According to r2SCAN, a (001) slab of tetragonal Ta2LaLi2O7 (I4/mmm) (top layer a half-occupied layer of Li, then O) has a tensile surface stress averaged over directions of -1.5 N/m.

At the r2SCAN with HSE06 band edges level, Al replacing Zn in orthorhombic Zn2BaSi2O7 (Cmcm) (at the defect's most favorable μ limit) (remark: further charges may be stable) shows a formation energy with Fermi level in mid gap of -0.42 eV.

According to r2SCAN, a (110) slab of tetragonal AgBSe2 (I-42d) (top layer Se, then AgB) has an empty surface states below conduction bottom of 0.37 eV and a tensile surface stress averaged over directions of 1.4 N/m.

At the r2SCAN+rVV10 with HSE06 band edges level, C on Bi's site in Y3Au3Bi4 (I-43d) shows a transition level above valence band (+1/0) of 0.21 eV, a transition level below conduction band (+1/0) of 0.53 eV, a transition level above valence band (0/-1) of 0.28 eV and a transition level below conduction band (0/-1) of 0.47 eV.

According to HSE06, F replacing Se in monoclinic RuBiSe (P21/c) has a transition level above valence band (+1/-1) of 0.53 eV and a transition level below conduction band (+1/-1) of 0.41 eV.

At the r2SCAN on a learned potential's paths level, S migration by the interstitial mechanism in rock-salt MgS (Fm-3m) (path: the easiest) shows a migration barrier of 0.25 eV.

As measured, CrSi2 (P6222) has a work function of 3.9 eV (approximate mid-value of reported values). At the r2SCAN level, a (10-10) slab of hexagonal chromium disilicide (top layer a half-occupied layer of Si, then Si) shows a work function of 4.66 eV.

At the r2SCAN+rVV10 with HSE06 band edges level, a Te antisite on the Se site in tetradymite-type Sb2Te2Se (R-3m) (at the defect's most favorable μ limit) shows a formation energy with Fermi level in mid gap of 0.14 eV.

According to r2SCAN, V in dilute solid solution in cubic OsPbO3 (Fd-3m) (remark: it replaces Os; with a chemical potential of 0.0 eV for the replaced atom) has a heat of solution from its element of -4.81 eV.

In the lab, SrF2 (Fm-3m) shows a volume of 15.54 Å³/atom (diffraction). According to r2SCAN, strontiofluorite (strontium fluoride) has a volume of 16.2 Å³/atom.

According to HSE06, La vacancy in LaZnSbO (P4/nmm) has a transition level above valence band (0/-1) of 0.01 eV, a transition level below conduction band (0/-1) of 0.57 eV, a transition level above valence band (-1/-2) of 0.05 eV, a transition level below conduction band (-1/-2) of 0.53 eV, a transition level above valence band (-2/-3) of 0.11 eV and a transition level below conduction band (-2/-3) of 0.47 eV.

At the HSE06 level, a (100) slab of orthorhombic yttrium chromite (YCrO3) (Pnma) (top layer 2 O, then Y, from the bulk band edges) shows an ionization energy of 6.43 eV.

Measurements on SiO2 (amorphous) find an ionisation energy of 9.4 eV. At the r2SCAN level, a (010) slab of orthorhombic silicon dioxide (SiO2) (Ibam) (top layer O, then Si, from the bulk band edges) shows an ionization energy of 9.47 eV.

According to HSE06, a (010) slab of monoclinic CuCoP2O8 (P21/m) (top layer O, then O and CuCoP2O4, from the bulk band edges) has an electron affinity of 7.91 eV.

According to r2SCAN with HSE06 band edges, a vacancy on the Al sublattice in triclinic Al11O15N (P1) (1a position with (x, y, z) = (0.27, 0.75, 0.74)) has a unpaired electrons (charge +1) of 0.00, a unpaired electrons (charge 0) of 1, a unpaired electrons (charge -1) of 0.00, a unpaired electrons (charge -2) of 1 and a unpaired electrons (charge -3) of 0.00.

At the r2SCAN level, a (001) slab of orthorhombic Pt2ScSi (Cmcm) (top layer ScSi, then Pt) shows a work function of 4.01 eV.

At the r2SCAN level, a random alloy of CuW0.625Mo0.375O4 (P-1) shows a formation energy of -1.74 eV/atom.

According to r2SCAN, a (-112) slab of triclinic SrRh2P4O14 (P-1) (top layer O, then a half-occupied layer of O and O) has a surface energy of 1.06 J/m2.

According to RPA+ on HSE06's orbitals, Ti migration by the interstitial mechanism in BeO (wurtzite, charge +4) (remark: In r2SCAN another form that isn't compact lies up to 0.1 eV below the one that the barrier counts from; this method missed its lab check) has a migration barrier (within the (0 0 1) plane) of 2.11 eV.

According to r2SCAN with HSE06 band edges, F on O's site in Sr2DyNbO6 (P21/c) (site 4e at 0.18 0.02 0.27) (remark: further charges may be stable) has a zero phonon line (hole capture at charge 0) of 4.22 eV, a relaxation energy (hole capture at charge 0) of 1.03 eV, a mean phonon energy (hole capture at charge 0) of 77 meV, a lower bound on the Huang Rhys factor (hole capture at charge 0) of 13.4, a classical barrier to nonradiative capture (hole capture at charge 0) of 2.47 eV and an emission peak if radiative (hole capture at charge 0) of 3.19 eV.

At the r2SCAN with HSE06 band edges level, a Zr antisite on the Ti site in orthorhombic Ti2ZrPb3O9 (Pmm2) (at the defect's most favorable μ limit) shows a formation energy with Fermi level in mid gap of 0.15 eV.

At the r2SCAN level, a (001) slab of tetragonal Ga2PtNiLa (P4/nmm) (top layer Ga, then 2 Ni and, on the other side, top layer La, then Pt) shows a mean surface energy of 1.33 J/m² and a mean tensile surface stress averaged over directions of 1.6 N/m.

According to r2SCAN+rVV10, NiZr2Se6 (C2/m) has a formation energy of -1.02 eV/atom.

According to r2SCAN, a (111) slab of cubic iron digermanide (FeGe2) (Fm-3m) (top layer Ge, then Fe) has a tensile surface stress averaged over directions of 1.1 N/m.